Crystal, Symmetry, System, Theory, Remark, Result, experimental value
rhombohedral perovskite KNbO3, -, +0.8% biaxial strain in the (0001) plane, DFT-PBE, -, volume 13.6 Å³/atom, unstrained KNbO3 (P4mm): volume = 12.98 Å³/atom (diffraction)
HfS2, -, sheet, DFT-PBEsol, -, ionization energy 6.40 eV, -
cubic AlAu, No. 227, -, DFT (LDA), -, calculated band gap 0.00 eV, "AlAu (monoclinic B31, P21/m): band gap = 0 eV (metallic, no gap)"
hexagonal GeSi, No. 194, -, MACE-MPA-0 (machine-learned potential), -, bulk modulus 77 GPa, -
trigonal BeS2SeZn2, No. 156, -, DFT-PBEsol, -, density 4.216 g/cm³; mean distance to the nearest neighbour 2.259 Å; lattice constant a 3.735 Å; lattice constant c 9.223 Å; mean distance from the Be site to its 4 nearest neighbours 2.229 Å, -
ScInO3, R-3c, -, SevenNet-0 (machine-learned potential), -, elastic constant C44 52.14 GPa; Poisson's ratio (Hill average) 0.332; longitudinal speed of sound in a polycrystal 6.365 km/s; transverse speed of sound in a polycrystal 3.192 km/s; elastic Debye temperature 456.0 K, -
rhombohedral HgMgS2, No. 160, +1.5% biaxial strain in the (0001) plane, DFT-PBEsol, -, "energy relative to the unstrained cell 3.269 meV/atom; mean in-plane stress, positive in tension 1.497 GPa", -
gamma-Ge3N4, Fd-3m, -, PBE0@PBE, -, calculated smallest direct gap 4.204 eV, -
orthorhombic KNb2O8V, No. 59, -, DFT-r2SCAN, -, net magnetic moment 0.00 μB/atom, -
ClNa, -, on the lattice of AgCl, DFT-PBEsol, -, calculated band gap 5.43 eV, "unstrained ClNa (ClNa type, Fm-3m): band gap = 8.5 eV"
monoclinic Br4Sn, No. 14, at 2 GPa, PET-OMAD-S+D3(BJ) (machine-learned potential), -, volume 28.6 Å³/atom, Br4Sn (P21/c) at ambient pressure: volume = 38.96 Å³/atom (diffraction)
cubic CdSe4Zn3, No. 215, -0.8% biaxial strain in the (001) plane, DFT-PBEsol, -, "hole mass (harmonic mean over directions) 0.204 m_e; energy relative to the unstrained cell 0.732 meV/atom; mean in-plane stress, positive in tension -0.554 GPa", -
orthorhombic AlCsF6Ni, No. 74, -, PBE+U, -, lattice constant a 7.142 Å; lattice constant b 7.308 Å; lattice constant c 10.21 Å, -
AlIn3O6, R3, -, LAK, -, mean electron effective mass 0.26 m_e, -
hexagonal CuNi5Ru, No. 187, -, DFT-PBE, -, volume 11.6 Å³/atom, -
monoclinic AuCuIn4Sn4, No. 5, -, DFT-PBEsol, -, lattice constant a 6.333 Å; lattice constant b 11.83 Å; lattice constant c 6.296 Å; density 8.408 g/cm³; mean distance to the nearest neighbour 2.748 Å; β of the conventional cell 90.01 °, -
Pt2SSe3, -, sheet, DFT-PBEsol, -, formation energy -0.37 eV/atom, -
hexagonal Co6Ge3Si3Ti, No. 183, -, PET-OMat-S (machine-learned potential), -, elastic constant C44 96.43 GPa, -
rhombohedral MnO3Pb, No. 161, -, DFT-PBE, not the ground state, volume 11.7 Å³/atom, -
15R-SZn, -, -3.6% uniaxial strain along [11-20], mBJ, -, hole mass (harmonic mean over directions) 0.625 m_e, unstrained SZn (phase not stated): hole mass = 0.59 m_e
orthorhombic Cd2PbSeTe2, No. 44, at 2 GPa, DFT (LDA), -, volume 33.4 Å³/atom, -
CrMoN2, Pmm2, -, DFT (LDA), -, density of states within about 0.2 eV of the Fermi level 0.591 states/eV per atom; mean Fermi velocity 3.693 10⁵ m/s, -
trigonal C5GeSn6, No. 156, at 8 GPa, DFT (LDA), -, lattice constant a 3.512 Å; lattice constant c 18.18 Å; density 7.224 g/cm³; mean distance to the nearest neighbour 2.167 Å; shortest distance from C to its first shell of neighbours 2.129 Å; longest distance from C to its first shell of neighbours 2.146 Å, -
tetragonal Ga2LiNaTe4, No. 113, -, PET-MAD-S 1.6 (machine-learned potential), doubtful: it relaxed to a cell whose proportions differ from the given one's by over 8%, bulk modulus 26 GPa, -
monoclinic O8SiSn3, No. 10, -, DFT-PBE, -, mean electron effective mass 0.21 m_e, -
tetragonal LaNbO4, No. 115, -, DFT-r2SCAN, doubtful, mean electron effective mass 0.73 m_e, -
orthorhombic BiCuS3Sr, No. 63, -, MACE-MPA-0 (machine-learned potential), without LO-TO splitting, highest zone-center phonon frequency 280 cm-1, -
trirutile O6Ta2Zn, -, -, HSE06@PBE, -, calculated smallest direct gap 4.758 eV, O6Ta2Zn (Pbcn): band gap = 4.36 eV
B2 RuZr, Pm-3m, -, WC, -, density of states within about 0.2 eV of the Fermi level 0.299 states/eV per atom; mean Fermi velocity 6.347 10⁵ m/s, -
monoclinic Ge2Ni3PdSi2, No. 6, -2% uniaxial strain along [100], DFT-PBE, -, volume 13.6 Å³/atom, -
trigonal C2Ge2NbSi3, No. 156, -, PET-MAD-S 1.6 (machine-learned potential), -, volume 16.2 Å³/atom, -
Ge2SbGaTe5, P3m1, +1.5% biaxial strain in the (0001) plane, rev-vdW-DF2, -, lattice constant a 4.258 Å; lattice constant c 16.47 Å; density 6.259 g/cm³; mean distance to the nearest neighbour 2.943 Å; shortest distance from Ga to its first shell of neighbours 2.805 Å; longest distance from Ga to its first shell of neighbours 3.102 Å, -